DFT results

Within PET-MAD-S 1.6 (machine-learned potential), HfSiC2 (Cm) (-2% (001) biaxial strain) is found to have a volume of 12 Å³ per atom. Within MACE-MPA-0 (machine-learned potential), LaRu3Si2 (P6/mmm) (-0.8% biaxial strain in the (0001) plane) is found to have a volume of 17 Å³ per atom. As measured, unstrained LaRu3Si2 (P63/m) has a volume of 16.55 Å³/atom (diffraction). HfN (P-6m2) was studied in DFT-LDA, where its volume equals 11 Å³ per atom. In the lab, HfN (Fm-3m) shows a volume of 11.53 Å³/atom (diffraction). Within DFT (r2SCAN), PbSb2O6-type SrSb2O6 (P-31m) is found to have a volume of 15 Å³ per atom. Measurements on it find a volume of 14.35 Å³/atom (294 K, diffraction). Within PET-MAD-S 1.6+D3(BJ) (machine-learned potential), ordered Ga0.25Al0.75N (P3m1) (+0.8% uniaxial strain parallel to [0001]) is found to have a volume of 11 Å³ per atom. Within SevenNet-l3i5 (machine-learned potential), LaLi2GaO4 (C2/m) (at 10 GPa) is found to have a volume of 11 Å³ per atom. YPbPO (P4/mmm) was studied in MACE-MPA-0 (machine-learned potential), where its volume equals 20 Å³ per atom. Within optB88-vdW, HfS2 (P6_3mc) is found to have a volume of 23 Å³ per atom. chalcopyrite ZnGeAs2 was studied in DFT (PBEsol), where its volume equals 22 Å³ per atom. Measurements on it find a volume of 22.40 Å³/atom (diffraction). Within DFT (PBE), SnHfSiO6 (P2) (-2% biaxial strain in the (001) plane) is found to have a volume of 20 Å³ per atom. Within DFT (PBE), HfZr3Si3Ge (Pm) is found to have a volume of 18 Å³ per atom. Mg2TlAlI8 (Cmmm) was studied in DFT (PBEsol), where its volume equals 37 Å³ per atom. Cu6CrMn2F18 (P-3m1) was studied in PBE+U, where its volume equals 13 Å³ per atom. Within GFN1-xTB (tight binding), NbWS3Se (P3m1) (remark: doubtful: it relaxed to a cell whose proportions differ from the given one's by over 8%) is found to have a volume of 17 Å³ per atom. LaY (R-3m) was studied in DFT (PBEsol), where its volume equals 32 Å³ per atom. HfZr2TiO8 (Amm2) was studied in MACE-MPA-0+D3(BJ) (machine-learned potential), where its volume equals 11 Å³ per atom.